When orthorhombic HfZr2MoN4 [Pmmm] is calculated with DFT (r2SCAN), the density of states within about 0.2 eV of the Fermi level is 0.345 states/eV per atom. We ran DFT (r2SCAN) on orthorhombic BaCa2S3 [Immm] and found that its static dielectric constant is 15.2. We ran DFT-PBEsol on orthorhombic FrTl2NbSe2S2 [Fmm2] and found that its longitudinal speed of sound in a polycrystal is 2.241 km/s, its transverse speed of sound in a polycrystal is 1.089 km/s and its elastic Debye temperature is 115.3 K. We ran HISS on L12 zirconium trialuminide [Pm-3m] (under 3 GPa) and found that its volume is 16.5 Å³/atom. Experiment gives ZrAl3 (I4/mmm) at ambient pressure a volume of 17.34 Å³/atom (diffraction).